{"compound": "Cs2AgAlP2", "space_group": "Ibam, orthorhombic", "method": "r2SCAN+rVV10", "ρ [g/cc]": 4.78, "energy relative to competing phases [meV atom⁻¹]": 49, "cohesive energy [eV per atom]": 3.16}
{"compound": "RbAuBr4", "space_group": "P21/c, monoclinic", "method": "G0W0 with spin-orbit coupling", "calculated band gap [eV]": 3.24}
{"compound": "Co3IrAs4", "space_group": "Pm, monoclinic", "method": "a learned potential, quasi-harmonic to first order, on a structure that the potential relaxed and DFT didn't", "α_L (directional avg., 300 K, ML potential) [×10⁻⁶ K⁻¹]": 11.3, "MLIP-predicted mean CLTE, 300 K to 1000 K [×10⁻⁶ K⁻¹]": 11.9, "thermodynamic Grüneisen parameter at room temperature computed with a machine-learned interatomic potential": 1.95, "(∂P/∂T)_V at room temperature from a machine-learned interatomic potential [MPa/K]": 5.41}
{"compound": "ZrTa2AlC2", "space_group": "P63/mmc", "method": "r²SCAN", "mean atomic volume [Å³/atom]": 13.9}
{"compound": "Li2CaSiO4", "space_group": "Pmc21, orthorhombic", "method": "HSE06", "calculated E_g (direct) [eV]": 7.16}
{"compound": "Cd3Ga4MoO12", "space_group": "Ia-3, cubic", "method": "r²SCAN", "mean atomic volume [Å³/atom]": 11.8}
{"compound": "LuHg8Ga", "space_group": "R-3m", "system": "compare: mixture", "method": "PBE against the same mixture", "formation energy from competing phases (GGA-PBE) [meV atom⁻¹]": 79}
{"compound": "Tl2Ga2Sb2O7", "space_group": "P-3m1", "method": "r²SCAN", "electron band mass [mₑ]": 0.61}
{"compound": "Sr5Au4Te3", "space_group": "P-3m1, trigonal", "method": "r2SCAN+rVV10", "formation enthalpy [eV per atom]": -1.35}
{"compound": "Cs2Sn2BrCl5", "space_group": "Pc, monoclinic", "method": "r2SCAN+rVV10", "mean atomic volume [Å³/atom]": 34.0}
{"compound": "SrPdH3", "space_group": "Pm-3m, cubic", "method": "GGA-PBEsol", "formation enthalpy [eV per atom]": -0.60}
{"compound": "Ho2CuSb4", "space_group": "Amm2, orthorhombic", "method": "r2SCAN+rVV10", "mean atomic volume [Å³/atom]": 26.6}
{"compound": "huanzalaite (MgWO4)", "method": "HSE06", "magnetization M [μB per atom]": 0.00}
{"compound": "ZnNb2S4", "space_group": "Pmc21", "method": "r2SCAN+rVV10", "magnetization M [μB per atom]": 0.00}
{"compound": "RaHCl", "space_group": "P4/nmm, tetragonal", "method": "r²SCAN", "formation enthalpy [eV per atom]": -1.78}
{"compound": "Cd(OH)2", "space_group": "Fdd2, orthorhombic", "measured": "Cd(OH)2 (P-3m1): formation enthalpy -560.7 kJ/mol (298.15 K, precipitated)", "method": "r2SCAN+D4", "formation enthalpy [eV per atom]": -1.12}
{"compound": "ThTe", "space_group": "Pm-3m, cubic", "method": "anisotropic Eliashberg theory in PBEsol, with spin-orbit coupling", "anisotropic Eliashberg T_c with SOC [K]": 0.0}
{"compound": "Hf3HF11", "space_group": "Ibam, orthorhombic", "method": "r2SCAN, of the electrons alone, at long wavelengths", "refraction index": 1.794, "birefringence": 0.428}
{"compound": "SbPoI", "space_group": "R3m, rhombohedral", "method": "HSE06+D3", "mean atomic volume [Å³/atom]": 35.0}
{"compound": "ThCoSn", "space_group": "P-62m", "method": "r²SCAN", "phonon-limited resistivity at room temperature along the most conductive direction (r2SCAN) [μΩ-cm]": 38.78, "resistivity anisotropy ρ_max/ρ_min (r2SCAN)": 2.51, "electrical resistivity due to phonon scattering at 77 K, calculated with Ziman's formula and the r2SCAN functional [μΩ-cm]": 13.21, "phonon-limited (1/ρ)(dρ/dT) at room temperature from r2SCAN [% per K]": 0.345, "Drude relaxation time at room temperature [fs]": 17.6, "intraband plasma energy at the r2SCAN level [eV]": 2.08}
{"compound": "NaBi(CO3)2", "space_group": "C2/c, monoclinic", "method": "HSE06", "high-frequency dielectric constant": 3.07, "lowest optical phonon frequency at Γ [cm^-1]": 39, "maximum zone-center phonon frequency with LO-TO splitting [cm^-1]": 1649}
{"compound": "ZrMo3Tc4", "space_group": "Im-3m, cubic", "method": "r²SCAN", "formation enthalpy [eV per atom]": -0.09}
{"compound": "BaSbO2I", "space_group": "Cmcm, orthorhombic", "method": "DD-r2SCANH with spin-orbit coupling", "DD-r2SCANH minimum direct gap minus fundamental gap [eV]": 0.12}
{"compound": "LiDyTi2O6", "space_group": "Pmc21, orthorhombic", "method": "r2SCAN, for one domain at 0 K", "magnitude of the longitudinal piezoelectric coefficient d_33 along c [pC/N]": 18.3}
{"compound": "CaSiH6", "space_group": "F-43m, cubic", "method": "r2SCAN+rVV10", "magnetization M [μB per atom]": 0.00}
{"compound": "LiInSe2", "space_group": "Pna21", "method": "r2SCAN+rVV10", "mean atomic volume [Å³/atom]": 25.9}
{"compound": "Lu2(CN2)3", "space_group": "R32, rhombohedral", "measured": "Lu2(CN2)3 (R-3c): highest zone-centre phonon 2080 cm⁻¹ (infrared)", "method": "r²SCAN", "remark": "without LO-TO splitting", "highest phonon wavenumber at q = 0 (without LO–TO splitting) [cm^-1]": 2090}
{"compound": "Rh3ZnAl2", "space_group": "P-3m1, trigonal", "method": "r²SCAN", "electrical resistivity of a square nanowire 8 nm wide at room temperature (r2SCAN) [μΩ-cm]": 18.6}
{"compound": "TlBO3", "space_group": "R-3c", "system": "temperature: 300", "method": "Boltzmann equation in PET-MAD (on a structure that the potential relaxed and DFT didn't)", "phonon mean-free-path at a normalised accumulated thermal conductivity of 0.5 at room temperature (Peierls–Boltzmann equation, ML interatomic potential) [nm]": 22.0}
{"compound": "orthorhombic Y3Ge5", "method": "r²SCAN", "magnetization M [μB per atom]": 0.00}
{"compound": "GaRhO3", "space_group": "P63/mmc, hexagonal", "system": "temperature: 300", "method": "r²SCAN", "r2SCAN Boltzmann-transport lattice thermal conductivity κ_l along the best-conducting direction at room temperature [W m-1 K-1]": 81.47, "average LTC at room temperature excluding isotope scattering, from r2SCAN Boltzmann transport calculations [W m-1 K-1]": 66.69, "fractional four-phonon contribution to the inverse lifetime of heat-carrying phonons at room temperature from Boltzmann transport theory at the r2SCAN level [%]": 5, "Λ_50 at room temperature (phonon BTE, r2SCAN) [nm]": 101.0}
{"compound": "BaSn2OF4", "space_group": "I4/mmm, tetragonal", "method": "r2SCAN+rVV10", "calculated band gap [eV]": 2.85}